Computed values

[PBEsol] OSiY (P4/nmm, no. 129): elastic shear modulus = 49 GPa, elastic modulus (E) = 126 GPa
[r2SCAN+rVV10] Bi3Sb (R-3m, no. 166): elastic shear modulus = 18 GPa, elastic modulus (E) = 45 GPa
[r2SCAN+rVV10] CaTe (P6_3/mmc, no. 194): elastic shear modulus = 26 GPa, elastic modulus (E) = 65 GPa
[r2SCAN] In2Ir2O7 (Fd-3m): elastic shear modulus = 89 GPa, elastic modulus (E) = 234 GPa
[r2SCAN] Cd7Nd2 (P-3m1, no. 164): elastic shear modulus = 16 GPa, elastic modulus (E) = 44 GPa
[r2SCAN+rVV10] Mg5Te4S (I-4): elastic shear modulus = 14 GPa, elastic modulus (E) = 39 GPa
[r2SCAN+rVV10] thortveitite (Sc2Si2O7) (C2/m): elastic shear modulus = 78 GPa, elastic modulus (E) = 205 GPa [experiment: Young's modulus 229 GPa (beta (type C), ceramic, 300 K, nanoindentation)]
[r2SCAN] CaGa2O7Sb2 (R32, no. 155): elastic shear modulus = 22 GPa, elastic modulus (E) = 59 GPa